[r2SCAN] ScZrCo2Si2 in Pmc21: volume per atom = 14.7 A^3/atom
[r2SCAN] GaO3Sc in R-3, #148: volume per atom = 10.6 A^3/atom
[r2SCAN] FeCoGe2 in P21: volume per atom = 12.5 A^3/atom
[r2SCAN] Ag5GaO8Si2 in P-4, #81: volume per atom = 13.6 A^3/atom
[r2SCAN] BiO4Re in Cmcm, #63: volume per atom = 13.3 A^3/atom [observed: volume = 13.20 Å³/atom (diffraction)]
[r2SCAN] O5SiSrTi in C2/c, #15: volume per atom = 12.2 A^3/atom
[r2SCAN+rVV10] Sc2Se4Zn in Fd-3m, #227: volume per atom = 23.5 A^3/atom
[r2SCAN] Sr2ZrTiO6 in P21/c: volume per atom = 12.9 A^3/atom
[r2SCAN] As2BeSi in Pmc2_1, #26: volume per atom = 18.9 A^3/atom
[r2SCAN] CePd3S4 in Pm-3n: volume per atom = 19.0 A^3/atom
[r2SCAN+U+rVV10] Co2O6TeTi in P-3, #147: volume per atom = 12.5 A^3/atom
[r2SCAN] Mn7Pd9 in I4/mmm: volume per atom = 14.8 A^3/atom
[r2SCAN] B6V5 in Cmmm, #65: volume per atom = 8.6 A^3/atom
[r2SCAN+rVV10] MgN4W2 in R-3m, #166: volume per atom = 10.5 A^3/atom
[HSE06] Nd6O20P4Pb in P-1, #2: volume per atom = 13.8 A^3/atom
[r2SCAN] PdPtSe2 in P42/mmc: volume per atom = 21.8 A^3/atom
[r2SCAN] W7Mn2Pt3 in P4/mmm: volume per atom = 15.5 A^3/atom
[PBEsol] Cu2ScZr2 in I4/mmm, #139: volume per atom = 17.8 A^3/atom
[r2SCAN] CaS10Sc8Si in P1, #1: volume per atom = 20.4 A^3/atom
[r2SCAN] gamma-CaP2O6 in Cc: volume per atom = 13.1 A^3/atom [observed: volume = 13.07 Å³/atom (296 K, diffraction)]
[r2SCAN] Zn2BeWN4 in I-4: volume per atom = 10.9 A^3/atom
[r2SCAN+rVV10] Nd3PtCl3 in I4132: volume per atom = 28.5 A^3/atom
[r2SCAN] Ag3CuZn2 in C2/m, #12: volume per atom = 15.2 A^3/atom
[r2SCAN] AlN3SiSr in Cc, #9: volume per atom = 12.2 A^3/atom